Calculations on TiGeO4 [Cmmm, #65] (-0.8% biaxial strain in the (001) plane) with DFT-PBE yield a volume of 10.1 A^3/atom.
With mBJ, we obtain for Pb2P2S7 [C2, #5] a hole effective mass (harmonic mean over directions) of 1.359 m_0.
With DFT-PBEsol, we obtain for Li2MnCoAs2 [P-4m2, #115] (+1.2% biaxial strain in the (001) plane) (remark: doubtful) a computed energy gap of 0.00 eV.
With MACE-MPA-0 (machine-learned potential), we obtain for Ti6ZnAlC2 [P4/mmm, #123] a volume of 14.1 A^3/atom.
With DFT-PBE, we obtain for InGa2Al3N6 [Cm, #8] (remark: doubtful) a hole effective mass (harmonic mean over directions) of 0.680 m_0.
With DFT-PBE, we obtain for HfTi3Si4 [Pm, #6] (+2.4% uniaxial strain along [001]) a computed energy gap of 0.00 eV.
Calculations on AgTlS [Pnma, #62] with DFT-PBEsol yield a G_Hill of 12.88 GPa, a VRH Young's modulus of 34.25 GPa, a Poisson's ratio (Voigt–Reuss–Hill average) of 0.330, a speed of sound (longitudinal, polycrystalline) of 2.472 km s⁻¹ and a shear sound speed (polycrystalline) of 1.246 km s⁻¹.
Experimentally, unstrained Na2Ti2Sb2O (anti-K2NiF4 type, I4/mmm) has a = 4.144, c = 16.561 Å. With DFT-PBE, we obtain for Na2Ti2Sb2O [I4/mmm, #139] (-2.4% biaxial strain in the (001) plane) a unit cell dimension a of 4.048 Å, a length of lattice vector c of 17.33 Å, a mass per unit volume of 4.690 g/cm3, a mean NN distance of 2.578 Å, a shortest Sb–X distance (X in the first shell) of 2.896 Å and a longest Sb–neighbour distance in the first coordination sphere of 3.533 Å.
With PBE+D3(BJ), we obtain for WZrS2Te2 [Pm] (+2.4% uniaxial strain along [010], other dimensions held) a mean NN distance of 2.589 Å, a shortest Zr–X distance (X in the first shell) of 2.481 Å and a longest Zr–neighbour distance in the first coordination sphere of 2.533 Å.
Calculations on Zr2NTe [P4/mmm, #123] with SevenNet-0 (machine-learned potential) yield a G_Hill of 60.20 GPa, a VRH Young's modulus of 158.4 GPa, a second-order elastic constant C11 of 196.3 GPa, a second-order elastic constant C12 of 145.0 GPa, a second-order elastic constant C13 of 60.80 GPa and a second-order elastic constant C33 of 370.6 GPa.
Calculations on ZrTi2CrC4 [C2/m, #12] (+1% biaxial strain in the (001) plane) with DFT-r2SCAN yield a density of states within about 0.2 eV of the Fermi energy of 0.277 states/eV per atom, a spin polarization near the Fermi level of 48.64 % and a largest atomic spin magnetic moment of 2.094 μ_B.
Calculations on wurtzite SiGe [P63mc] (+4.5% biaxial strain in the (0001) plane, other dimensions held) with DFT-r2SCAN (remark: doubtful: the gap is so narrow that the bands may be crossed or inverted) yield a computed minimum direct band gap of 0.043 eV.
With TPSS, we obtain for SnGe2O6 [C2, #5] (+2.4% biaxial strain in the (001) plane) a hole effective mass (harmonic mean over directions) of 4.590 m_0, a strain energy per atom of 1.893 meV/atom and a mean in-plane normal stress in the tension-positive convention of 1.009 GPa.
With PBE+D3(BJ), we obtain for MgCd7Se3Te5 [Cm, #8] (+0.5% uniaxial strain along [010]) a computed energy gap of 0.61 eV.
With DFT-PBE, we obtain for Mn3Ni3Sn2 [Pm, #6] (+2.4% uniaxial strain along [100], other dimensions held) a mean NN distance of 2.567 Å, a shortest Mn–X distance (X in the first shell) of 2.497 Å and a longest Mn–neighbour distance in the first coordination sphere of 3.066 Å.
With DFT-PBEsol, we obtain for C14 ZrMn2 [P63/mmc, #194] (-0.75% uniaxial strain along [11-20]) a magnetic moment per atom of 0.31 Bohr magnetons per atom.
Calculations on W3MoSe8 [Imm2, #44] (-1.5% biaxial strain in the (010) plane) with DFT-PBE yield a computed energy gap of 0.86 eV.
Calculations on Pb2InSbO6 [P4/mmm, #123] (on the lattice of Pb2GaSbO6) with AM05 yield a computed energy gap of 0.74 eV.
Calculations on PdSiAs [F-43m] with DFT-PBEsol yield a density of states within about 0.2 eV of the Fermi energy of 0.531 states/eV per atom and a Fermi-surface average of vF of 6.842 10⁵ m/s.
Calculations on WMo3 [Pmma] with DFT-PBEsol yield a unit cell dimension a of 3.135 Å, a unit-cell edge length b of 4.435 Å, a length of lattice vector c of 8.872 Å, a mass per unit volume of 12.70 g/cm3, a mean NN distance of 2.713 Å and a shortest W–X distance (X in the first shell) of 2.715 Å.
With DFT-PBEsol, we obtain for Sn3GeO8 [Cmmm] (+1% uniaxial strain along [010]) a unit cell dimension a of 6.622 Å, a unit-cell edge length b of 6.706 Å, a length of lattice vector c of 6.256 Å, a mass per unit volume of 6.656 g/cm3, a mean NN distance of 1.976 Å and a shortest Sn–X distance (X in the first shell) of 2.037 Å.
With DFT (LDA), we obtain for Cd4SSe3 [Pm, #6] (remark: doubtful: it includes the strain energy of another functional's geometry) an E_f of -0.55 eV atom⁻¹.
Experiment gives Pt2La (Fd-3m) a volume of 19.63 Å³/atom (diffraction). With DFT-r2SCAN, we obtain for C15 Pt2La [Fd-3m, #227] a volume of 19.9 A^3/atom.
With DFT-PBEsol, we obtain for WMo3S7Se [P3m1, #156] (+2% biaxial strain in the (0001) plane) (remark: doubtful: the gap is so narrow that the bands may be inverted) a CBM effective mass of 0.62 m_0.
With DFT-PBE, we obtain for Zr2NbO6 [P-3m1, #164] (+3% biaxial strain in the (0001) plane, other dimensions held) a density of states within about 0.2 eV of the Fermi energy of 0.697 states/eV per atom and a mean in-plane normal stress in the tension-positive convention of 13.78 GPa.
Calculations on a sheet of CrGaS2I2 with RPBE yield a magnetic moment per atom of 0.50 Bohr magnetons per atom.
Calculations on NaMn2InTe4 [I-42m, #121] with DFT-PBE yield a mass per unit volume of 4.569 g/cm3, a mean NN distance of 2.772 Å, a unit cell dimension a of 6.606 Å, a length of lattice vector c of 12.62 Å and an average nearest-neighbor distance at the 4-coordinate Na site of 3.027 Å.
With PBE+U, we obtain for CsTi3VO9 [Pmn21, #31] an E_f of -3.06 eV atom⁻¹.
Experimentally, unstrained FeB (Pnma) has a volume of 8.23 Å³/atom (300 K, diffraction). With CHGNet 0.3.0 (machine-learned potential), we obtain for FeB [Pnma] (-1.5% uniaxial strain along [100]) a volume of 8.0 A^3/atom.
With DFT-PBE, we obtain for a sheet of ZnHgBr4 (+3.6% biaxial strain in its plane) (remark: doubtful) a hole effective mass (harmonic mean over directions) of 1.114 m_0.
Calculations on WSeTe [P3m1, #156] (-3.6% biaxial strain in the (0001) plane, other dimensions held) with rev-vdW-DF2 yield a strain energy per atom of 39.16 meV/atom and a mean in-plane normal stress in the tension-positive convention of -8.161 GPa.
With DFT-PBEsol, we obtain for NiPt [R-3m] a free-carrier plasma energy in the c direction of 6.106 eV, a directionally averaged resistivity–mean free path product of 4.913 10⁻¹⁶ Ω m², a ρ0λ within the basal plane of 4.573 10⁻¹⁶ Ω m² and a ρ × λ parallel to the c axis of 5.768 10⁻¹⁶ Ω m².